Within HSE03, HfNi$_3$P$_4$PdTi$_2$ (#6) is found to have a density of states within about 0.4 eV of the Fermi energy of 0.212 states/eV per atom.
Ga$_6$MnNi$_5$ (#71) was studied in HSE03 (remark: not the ground state), where its density of states within about 0.4 eV of the Fermi energy equals 0.341 states/eV per atom, its DOS spin polarization near E$_F$ equals -21.69 % and its largest local spin magnetic moment μ$_{spin}$ equals 3.623 μB.
Ta4Nb7 (P-1) was studied in SG4, where its density of states within about 0.4 eV of the Fermi energy equals 1.419 states/eV per atom.
Within PBEsol, Pu3Sn (P4mm) (+1.5% biaxial strain in the (100) plane) is found to have a density of states within about 0.4 eV of the Fermi energy of 3.337 states/eV per atom and an average in-plane normal stress (+ tensile, − compressive) of 1.328 GPa.
Within LDA, Mn₂CP₂O₂ (C2/m, monoclinic) is found to have a density of states within about 0.4 eV of the Fermi energy of 0.449 states/eV per atom and a largest local spin magnetic moment μ$_{spin}$ of 3.115 μB.
Within rVV10, C$_{20}$H$_{16}$Br$_4$FeS$_8$Se$_8$ (#2) (-1% [010] uniaxial strain) is found to have a density of states within about 0.4 eV of the Fermi energy of 0.124 states/eV per atom, a DOS spin polarization near E$_F$ of -42.20 % and a largest local spin magnetic moment μ$_{spin}$ of 3.595 μB.
Within LDA, CrO$_4$Sc (#141) (Fddd symmetry before relaxation) is found to have a density of states within about 0.4 eV of the Fermi energy of 0.418 states/eV per atom, a DOS spin polarization near E$_F$ of 83.13 %, a largest local spin magnetic moment μ$_{spin}$ of 0.820 μB and a relative energy vs. the I41/amd polymorph of 0.000 meV per atom.
Au$_4$V (#12) (-0.8% (001) biaxial strain) was studied in r²SCAN, where its density of states within about 0.4 eV of the Fermi energy equals 0.455 states/eV per atom, its largest local spin magnetic moment μ$_{spin}$ equals 2.428 μB, its E$_{strained}$ − E$_{unstrained}$ equals 1.167 meV per atom and its average in-plane normal stress (+ tensile, − compressive) equals -1.353 GPa. In experiments on unstrained Au4V (I4/m), the ordered moment is 1 μB (for V, pulsed-field magnetization).
Within PBEsol, AgCu$_2$O$_4$ (#74) (biaxially strained by -1.5% in the (010) plane, cell otherwise fixed) is found to have a density of states within about 0.4 eV of the Fermi energy of 0.462 states/eV per atom, an E$_{strained}$ − E$_{unstrained}$ of 3.733 meV per atom and an average in-plane normal stress (+ tensile, − compressive) of -2.800 GPa.
BiCu$_6$Ni$_3$Sn$_2$ (#156) was studied in HLE17, where its density of states within about 0.4 eV of the Fermi energy equals 0.347 states/eV per atom.
Nb3Co8Pt (P3m1) (at 3 GPa) was studied in r²SCAN, where its density of states within about 0.4 eV of the Fermi energy equals 1.101 states/eV per atom, its DOS spin polarization near E$_F$ equals -29.18 % and its largest local spin magnetic moment μ$_{spin}$ equals 1.729 μB.
Within BEEF-vdW, FePt6Cu (I4/mmm) is found to have a density of states within about 0.4 eV of the Fermi energy of 0.985 states/eV per atom and a largest local spin magnetic moment μ$_{spin}$ of 3.121 μB.
Within r²SCAN, NiAu2 (I4/mmm) is found to have a density of states within about 0.4 eV of the Fermi energy of 1.151 states/eV per atom.
CsTe$_5$TiU (#51) was studied in AM05, where its density of states within about 0.4 eV of the Fermi energy equals 0.996 states/eV per atom, its DOS spin polarization near E$_F$ equals 60.87 % and its largest local spin magnetic moment μ$_{spin}$ equals 1.720 μB.
Co6HfGe4 (P-6m2) was studied in PBEsol, where its density of states within about 0.4 eV of the Fermi energy equals 0.782 states/eV per atom, its polycrystalline shear modulus in the Voigt-Reuss-Hill approximation equals 86.49 GPa, its Young's modulus E in the Hill approximation equals 228.0 GPa, its stiffness matrix element C11 equals 310.8 GPa, its stiffness matrix element C12 equals 150.5 GPa and its stiffness matrix element C13 equals 164.3 GPa.
CoFe$_4$Ni$_{15}$ (#123) (-3% [110] uniaxial strain) was studied in PBEsol (remark: doubtful), where its density of states within about 0.4 eV of the Fermi energy equals 0.988 states/eV per atom, its DOS spin polarization near E$_F$ equals -63.16 % and its E$_{strained}$ − E$_{unstrained}$ equals 9.799 meV per atom.
Ga$_3$Pu (#221) was studied in PBEsol+SOC, where its density of states within about 0.4 eV of the Fermi energy equals 1.083 states/eV per atom, its largest local spin magnetic moment μ$_{spin}$ equals 4.690 μB and its maximum absolute m$_{orb}$ over all atomic sites equals 1.935 μB.
Within MS1, LaY5Sb6 (C2/m) (+1.5% shear strain between [100] and [010]) is found to have a density of states within about 0.4 eV of the Fermi energy of 0.144 states/eV per atom.
Within vdW-DF-cx, W6CoPtNi4 (Amm2) (-3% biaxial strain in the (100) plane) is found to have a density of states within about 0.4 eV of the Fermi energy of 0.804 states/eV per atom.
GeSb$_2$Zr$_6$ (#189) (P-62m site ordering, fraction of unlike pairs = 50%) was studied in rSCAN, where its density of states within about 0.4 eV of the Fermi energy equals 0.555 states/eV per atom.
AuFe (#166) (FM state) was studied in LDA, where its density of states within about 0.4 eV of the Fermi energy equals 0.933 states/eV per atom, its DOS spin polarization near E$_F$ equals -67.50 % and its largest local spin magnetic moment μ$_{spin}$ equals 2.703 μB. As measured, AuFe (P4/mmm) has an ordered moment of 2.5 μB (film, for Fe).
Within rev-vdW-DF2, Zr4S5Te3 (Pm) is found to have a density of states within about 0.4 eV of the Fermi energy of 0.206 states/eV per atom.
Within PBEsol, BaMnP$_2$V (#22) (remark: not the ground state) is found to have a density of states within about 0.4 eV of the Fermi energy of 0.799 states/eV per atom, a DOS spin polarization near E$_F$ of 6.72 %, a largest local spin magnetic moment μ$_{spin}$ of 1.851 μB and a ΔE relative to the I-4m2 configuration of 18.17 meV per atom.
Pt10GaPb (Pmmm) was studied in LDA, where its density of states within about 0.4 eV of the Fermi energy equals 0.840 states/eV per atom.